When TiTa$_2$W$_3$N$_6$ (space group P3m1, No. 156) is calculated with WC, the calculated band gap is 0.00 eV. Measurements on Cu2HgI4 (I-42m) find a band gap of 1.96 eV (film, optical measurement). We ran DFT (PBEsol) on beta-Cu2HgI4 (space group I-42m) (-3% uniaxial strain along [001]) and found that its calculated band gap is 0.59 eV. When Cd$_3$Zn$_3$S$_2$Se$_4$ (space group P3m1, No. 156) (-0.8% uniaxial strain along [1-100]) is calculated with M06-SX, the calculated band gap is 1.85 eV. We ran r²SCANh on Sr$_3$Ga$_2$O$_6$ (space group I4/mmm, No. 139) and found that its calculated band gap is 2.61 eV. When InGaAlSb$_3$ (space group P3m1, No. 156) is calculated with r²SCAN0, the calculated band gap is 1.36 eV. We ran RS-DDH on Mg$_4$GeSiO$_8$ (space group P3m1, No. 156) and found that its calculated band gap is 7.59 eV. We ran HSE06 hybrid DFT on Na$_2$Mg$_2$SbAs (space group P4mm, No. 99) (1 + 1 superlattice) and found that its calculated band gap is 1.35 eV. We ran DFT (PBEsol) on CaPdF$_6$ (space group Fm-3m, No. 225) and found that its calculated band gap is 2.01 eV. We ran HSE06 hybrid DFT on YAgTe$_2$ (space group P2/m, No. 10) and found that its calculated band gap is 1.15 eV. We ran r²SCAN+D3(BJ) on B$_2$ClBr$_5$ (space group Pm, No. 6) and found that its calculated band gap is 4.10 eV. When In$_3$GaSe$_2$S$_2$ (space group R3m, No. 160) (at 6 GPa) is calculated with DFT-LDA, the calculated band gap is 0.84 eV. When RhAlF6 (space group R-3) is calculated with HSE06 hybrid DFT, the calculated band gap is 4.30 eV. We ran r²SCAN+SOC on Si$_4$GeSn$_3$ (space group R3m, No. 160) (+2% biaxial strain in the (0001) plane, other dimensions held) and found that its calculated band gap is 0.00 eV. When Zr2CoSi2 (space group C2/m) is calculated with rev-vdW-DF2, the calculated band gap is 0.00 eV. When BNbO$_4$ (space group F-43m, No. 216) (+2% biaxial strain in the (001) plane, other dimensions held) is calculated with HSE06 hybrid DFT, the calculated band gap is 5.81 eV. When WRu$_2$Ir (space group Cmcm, No. 63) is calculated with HSEsol, the calculated band gap is 0.00 eV. When NaSbW$_2$O$_8$ (space group I-4, No. 82) is calculated with HSE06 hybrid DFT, the calculated band gap is 3.34 eV. We ran DFT (PBEsol) on MgZnCd$_2$Te$_4$ (space group Pm, No. 6) and found that its calculated band gap is 1.04 eV. We ran HSE06 hybrid DFT on Mn2GaBi3 (space group P-4m2) and found that its calculated band gap is 0.00 eV. We ran r2SCAN meta-GGA on Al$_2$Ga$_2$PAsSb$_2$ (space group Amm2, No. 38) and found that its calculated band gap is 0.53 eV. When CaMg$_2$Sb$_2$ (space group P-3m1, No. 164) (+1% biaxial strain in the (0001) plane) is calculated with HSE06@PBE, the calculated band gap is 1.21 eV. As measured, Ga3P2Sb (alloy, F-43m) has a band gap of 1.7 eV (film, spectroscopic ellipsometry). When Ga$_3$P$_2$Sb (space group Cm, No. 8) is calculated with MGGAC, the calculated band gap is 0.94 eV. We ran DFT-LDA on BaSrCu2S2F2 (space group P4mm) (+1.2% shear strain between [110] and [001]) and found that its calculated band gap is 1.47 eV. We ran DSH on HgMg$_3$SeTe$_3$ (space group P3m1, No. 156) and found that its calculated band gap is 1.91 eV.